Simulation summary

At the PET-OMAD-S+D3(BJ) (machine-learned potential) level, rhombohedral ordered Sn0.2Si0.8C [R3m, No. 160] shows a Hill shear modulus of 145.0 GPa, an E_Hill of 350.0 GPa, a C11 of 409.9 GPa, a C12 of 108.3 GPa, a C13 of 66.61 GPa and a C33 of 490.6 GPa.

According to DFT (LDA), C15 ZrMo2 ((001)-plane biaxial strain: +1.6%) has a D(E) averaged from about 0.2 eV below to about 0.2 eV above EF of 0.546 states/eV per atom, an elastic strain energy of 6.464 meV/atom and a half-trace of the in-plane stress tensor (compression negative) of 3.548 GPa.

According to DFT (PBE), AlCu2InO4 [P2/m] has an atomic volume of 12.2 Å^3/atom.

According to DFT (PBE), rhombohedral TlInP2 [R3m, No. 160] ((11-20) plane strained biaxially by +2%, remaining dimensions unchanged) has a calculated band gap of 0.00 eV.

According to DFT (PBE), norsethite BaMgC2O6 [R-3m, No. 166] ((10-10)-plane biaxial strain: +0.75%) has a frequency of the lowest Γ-point optical mode (negative values denote imaginary frequencies) of -88.69 1/cm, an average high-frequency dielectric constant of 2.766 and a n∞ (orientational average) of 1.663. Measurements on unstrained BaMgC2O6 (R-3m) find a refractive index of 1.694 (at 589 nm, in the basal plane, 298 K, immersion).

According to revPBE, monoclinic LiAgCSe3 [Cc, No. 9] has an E_form of -0.02 eV per atom.

At the DFT (r2SCAN) level, a freestanding sheet of PtSe2 (in-plane uniaxial ε = +1%, ⊥ shortest lattice translation) shows a ⟨dNN⟩ of 2.513 Å, a height difference Δz between the highest and lowest atoms of 2.623 Å, a minimum first-shell distance around Se of 2.513 Å, a longest Se–X distance (X = first-shell neighbor) of 2.519 Å and a lateral strain ε_lat (in-plane) of -0.280 %.

At the DFT (PBEsol) level, monoclinic InSc2BN4 [Cm, No. 8] ((010)-plane biaxial strain: +1.5%) shows a longest Sc–X distance (X = first-shell neighbor) of 2.354 Å and an out-of-plane strain ε⊥ for the (010) orientation of -1.689 %.

According to SevenNet-l3i5 (machine-learned potential), cubic CuAl2Se4 [Fd-3m, No. 227] has a Hill shear modulus of 20.93 GPa, an E_Hill of 57.12 GPa, a C11 of 86.02 GPa, a C12 of 62.49 GPa, a C44 of 30.78 GPa and a ν_VRH of 0.365.

According to MACE-MPA-0 (machine-learned potential), rhombohedral ordered Mg0.5Zn0.5O [R3m, No. 160] has a Hill shear modulus of 45.44 GPa, an E_Hill of 121.2 GPa, a C11 of 205.4 GPa, a C12 of 92.37 GPa, a C13 of 73.94 GPa and a C33 of 202.7 GPa.

According to DFT (PBEsol), rhombohedral Ti3VC2N2 [R3m, No. 160] has a D(E) averaged from about 0.2 eV below to about 0.2 eV above EF of 0.402 states/eV per atom.

According to DFT (PBEsol), orthorhombic HfTi2VO8 [Cmm2, No. 35] (remark: doubtful) has a D(E) averaged from about 0.4 eV below to about 0.4 eV above EF of 0.274 states/eV per atom and a spin polarization P close to the Fermi level of 94.42 %.

According to PBE+U, orthorhombic GdCu4Ga8 [Fmmm, No. 69] has a total magnetic moment per atom of 0.00 Bohr magnetons per atom.

At the DFT (r2SCAN) level, tetragonal PdS shows a C33 of 203.4 GPa, a C44 of 26.48 GPa, a ν_VRH of 0.370, a polycrystalline P-wave velocity of 5.115 km/s, an isotropic aggregate VS of 2.322 km/s and a Debye temperature from elastic constants of 300.9 K.

At the DFT (PBEsol) level, Au3Cd2 [P-3m1] shows a density of 13.46 g/cm^3, a ⟨dNN⟩ of 2.763 Å, a unit cell dimension a of 4.539 Å, a c lattice constant of 5.641 Å and a ⟨dNN⟩ (Cd site, 11-fold coordination) of 3.029 Å.

According to r2SCAN+D3(BJ), W3NbSe3Te5 [Pm] has an atomic volume of 24.1 Å^3/atom.

According to DFT (PBE), chalcopyrite MgSiN2 ((001)-plane biaxial strain: +1.5%) has an out-of-plane strain ε⊥ for the (001) orientation of -2.308 %.

At the DFT (r2SCAN) level, Zn2SeTe [Pm] (-1.5% biaxial strain in the (001) plane) shows an atomic volume of 25.0 Å^3/atom.

According to r2SCAN+D3(BJ), monoclinic SnGeS2Se2 [Pm, No. 6] has an electron effective mass of 0.44 m0.

At the hybrid DFT (HSE06) level, TiNbCrN3 [P3m1] shows a calculated band gap of 0.00 eV.

According to MACE-MPA-0 (machine-learned potential), monoclinic InAl3P2Sb2 [Pm, No. 6] (remark: without LO-TO splitting) has a highest Γ-point phonon frequency of 384 1/cm.

According to DFT (PBE), Zr3Ga2 [P4/mbm] has a D(E) averaged from about 0.2 eV below to about 0.2 eV above EF of 1.127 states/eV per atom.

According to PET-OMAD-S (machine-learned potential), GeC [P63mc] (on the lattice of SiC) (remark: without LO-TO splitting) has a highest Γ-point phonon frequency of 903 1/cm.

According to DFT (r2SCAN), GaBP2 [R3m] (-4.5% biaxial strain in the (0001) plane) has a frequency of the lowest Γ-point optical mode (negative values denote imaginary frequencies) of 136.3 1/cm.

According to PBEsol+D3(BJ), orthorhombic MgCdZn2O4 [Amm2, No. 38] ((001)-plane biaxial strain: +2.4%) has a harmonic mean of the directional hole effective masses of 0.461 m0.

At the DFT (PBE) level, tetragonal La4MnFe3Si4 [P-4m2, No. 115] (remark: doubtful) shows an E_form of -0.51 eV per atom.

At the DFT (PBEsol) level, rhombohedral Ti4C3 [R-3m, No. 166] shows an atomic volume of 12.4 Å^3/atom.

At the DFT (PBEsol) level, tetragonal SrNbO3 [P4/mbm, No. 127] (keeping the SrRuO3 lattice) shows a ⟨dNN⟩ of 2.086 Å and a ⟨dNN⟩ (Nb site, 6-fold coordination) of 1.972 Å.

At the mBJ level, Sc2InAlO6 [R3] (+1% biaxial strain in the (0001) plane) (remark: doubtful) shows a harmonic mean of the directional hole effective masses of 2.148 m0.

At the DFT (PBE) level, orthorhombic CuZnS2 [Pmc21, No. 26] (under uniaxial strain of -1.5% in the [100] direction) shows a unit cell dimension a of 3.671 Å, a b lattice parameter of 6.557 Å, a c lattice constant of 6.282 Å, a density of 4.239 g/cm^3, a ⟨dNN⟩ of 2.287 Å and a minimum first-shell distance around S of 2.272 Å.

According to DFT (PBE), CuZr2 [C2/m] (-3.6% biaxial strain in the (010) plane) has a D(E) averaged from about 0.2 eV below to about 0.2 eV above EF of 1.064 states/eV per atom.

At the PBE0 level, RbNaH2O2 [Pm] (+1% biaxial strain in the (001) plane) shows a calculated smallest valence-to-conduction band gap at the same k-point of 4.855 eV.